Computed values

GGA-PBEsol run on AgGaTe2 (I-42d) finished: cell volume per atom = 29.8 Å^3/atom; vs measured: volume 29.51 Å³/atom (diffraction)
GGA-PBEsol run on ordered AlP0.5As0.5 (R3m, no. 160) finished: isotropic aggregate V_S = 3.724 km s⁻¹, elastic Debye temperature θ_D = 442.7 K
GGA-PBE run on tetragonal tungsten disilicide (I4/mmm, no. 139) finished: formation energy = -0.33 eV atom⁻¹; vs measured: formation enthalpy -22 kcal/mol (C11 tetragonal)
GGA-PBEsol run on ScIn2GaO6 (R3), -1.2% biaxial strain in the (0001) plane finished: calculated lowest direct band-gap energy E_dir = 2.375 eV
PBEsol+D3(BJ) run on zinc-blende gallium arsenide (F-43m, no. 216) finished: cell volume per atom = 22.5 Å^3/atom; vs measured: volume 22.59 Å³/atom (diffraction)
GGA-PBE run on CSi3 (P3m1) finished: near-Fermi-level density of states (DOS, window half-width ≈ 0.2 eV) = 0.240 states/eV per atom, mean Fermi velocity ⟨v_F⟩ = 5.398 10⁵ m/s
DFT-LDA run on fluorite-type NbH2 (Fm-3m) finished: cell volume per atom = 7.6 Å^3/atom; vs measured: volume 7.92 Å³/atom (diffraction)
GGA-PBEsol run on LiCrS2 (C2/m, no. 12) finished: unit cell dimension a = 5.819 Å, length of lattice vector b = 3.441 Å, unit cell dimension c = 5.958 Å, mass density = 3.426 g cm⁻³, mean nearest-neighbour distance = 2.418 Å, interaxial angle β in the conventional cell = 90.45 deg; vs measured: LiCrS2 (ordered NiAs type, P-3m1): density 3.26 g/cm³ (X-ray density, X-ray diffraction)